Simulation summary

We ran r2SCAN0 on full-Heusler HfNi2Sn and found that its cell volume per atom is 14.9 Å³ per atom. As measured, HfNi2Sn (Fm-3m) has a volume of 15.19 Å³/atom (diffraction).